Simulation summary

According to DFT (PBE), HfTiO4 (P-4m2) (under 5 GPa pressure) has an atomic volume of 10.4 Å3/atom. At the rigid-ion Morse (force field) level, alpha-quartz SiO2 (P3121) shows an atomic volume of 12.7 Å3/atom. In the lab, it shows a volume of 12.58 Å³/atom (diffraction). According to rigid-ion Morse (force field), rhombohedral BaTiO3 (+1.5% isotropic strain within the (0001) plane) (remark: doubtful) has an atomic volume of 13.1 Å3/atom. Experiment gives unstrained BaTiO3 (R3m) a volume of 12.84 Å³/atom (diffraction). At the r2SCAN meta-GGA level, ZrZnSi (P-62m) shows a formation enthalpy of -0.55 eV per atom. At the r2SCAN+D3(BJ)-ATM level, Ta2W2SSe7 (P3m1) shows a N(E) within ~0.4 eV of E_F of 0.333 states/eV per atom. According to PET-OMat-S (machine-learned potential), NiAl4 (I4/mmm) has a formation enthalpy of -0.24 eV per atom. At the DFT (PBEsol) level, WMoSeTe2S (P3m1) (+1% isotropic strain within the (0001) plane) (remark: doubtful: it includes the strain energy of another functional's geometry) shows a strain energy E_s of 3.423 meV per atom. At the r2SCAN meta-GGA level, SnGeSi4 (P3m1) (under uniaxial strain of +1.5% in the [1-100] direction) shows an atomic volume of 23.0 Å3/atom. According to GFN1-xTB (tight binding), an isolated sheet of WSe2 has a min. optical phonon freq. at Γ (imag. as negative) of 154.1 1/cm. According to DFT (PBE), Zr3WN4 (P-6m2) has an atomic volume of 11.6 Å3/atom. At the DFT (PBEsol) level, YIn2N3 (C2/c) (-3% isotropic strain within the (001) plane) shows an atomic volume of 12.6 Å3/atom. According to optB88-vdW, graphite (C) (P63/mmc) (-1% isotropic strain within the (0001) plane) has a strain energy E_s of 6.719 meV per atom and a half-trace of the in-plane stress tensor (compression negative) of -12.67 GPa.